First-principles data

DFT-HSE06 predicts that trigonal MgZnPI (P3m1, No. 156) has a theoretical direct band gap of 1.731 eV.

GLLB-SC gives orthorhombic Sn₂SrTi₃O₉ (Cmmm, No. 65) (4 GPa) a theoretical direct band gap of 2.550 eV.

HSE06@PBE predicts that monoclinic GeSO₃ (P2₁/m, No. 11) has a theoretical direct band gap of 4.445 eV.

Experimentally, Mo0.25W0.75S2 (alloy, P63/mmc) has a band gap of 2.27 eV (1 layer, 300 K, scanning tunnelling spectroscopy). GFN1-xTB (tight binding) gives orthorhombic W₃MoS₈ (Pmm2, No. 25) (-2.4% isotropic strain within the (010) plane) a theoretical direct band gap of 1.686 eV.

In the lab, GaP (wurtzite, P63mc) shows a band gap of 2.13 eV (nanostructure, 4 K). HSE06@PBE gives wurtzite GaP (P63mc) a theoretical direct band gap of 2.034 eV.

DFT-PBEsol gives monoclinic Sc₂Ti₂O₇ (C2/m, No. 12) (-0.75% isotropic strain within the (010) plane) a theoretical direct band gap of 3.753 eV.

PBE0@PBE gives tetragonal SiZrO₄ (I4̄m2, No. 119) a theoretical direct band gap of 5.964 eV.

DFT-HSE06 predicts that a 2D slab of Bi₂As₂SeTe₅ has a theoretical direct band gap of 1.398 eV.